[DFT (LDA)] Os4GeSi3 [R3], +3% biaxial strain in the (11-20) plane, other dimensions held (remark: doubtful: the gap is so narrow that the bands may be inverted): conduction-band effective mass = 1.48 mₑ
[MACE-MPA-0 (machine-learned potential)] Sr2ZrHfO6 [P4mm] (remark: without LO-TO splitting): maximum zone-center phonon frequency (no LO-TO splitting) = 779 cm⁻¹
[DFT-PBE] Ti3CN2 [P-3m1, #164], +1% (0001) biaxial strain: ε⊥ (normal to the (0001) plane) = -0.566 %
[HSE03] ScPb2TaO6 [Amm2, #38], +2% (001) biaxial strain: calculated energy gap = 3.7 eV
[DFT-PBEsol] Sb2Ga2P3Cl3 [Pmm2, #25]: ΔHf = -0.2 eV atom⁻¹
[DFT-PBEsol] TiBiSc2O6 [R3, #146] (remark: doubtful): lattice parameter c = 14.31 Å
[DFT-PBE] SrPbTi2O6 [P4/mmm], +2.25% biaxial strain in the (001) plane, other dimensions held (remark: doubtful): directionally averaged hole effective mass (harmonic mean) = 1.725 mₑ
[PBE+U] Pb2Ni2OF6 [Fd-3m, #227]: net magnetization = 0.0 Bohr magnetons per atom
[DFT-r2SCAN] 1T-titanium diselenide, -0.5% (0001) biaxial strain: calculated energy gap = 0.0 eV; vs experimental value: unstrained TiSe2 (1T, normal (undistorted) phase, P-3m1): band gap = 0.08 eV (single crystal, ARPES)
[DFT-r2SCAN] BaAg2SnS4 [I222, #23]: directionally averaged hole effective mass (harmonic mean) = 0.462 mₑ
[DFT (LDA)] lanthanum niobate [P-4m2, #115]: calculated smallest direct gap = 2.047 eV; vs experimental value: LaNbO4 (monoclinic fergusonite, C2/c): band gap = 4.35 eV (powder, UV-vis diffuse reflectance)
[DFT-r2SCAN] ordered CdSe0.25S0.75 [P4/mmm, #123] (remark: doubtful: it includes the strain energy of another functional's geometry): ΔHf = -0.7 eV atom⁻¹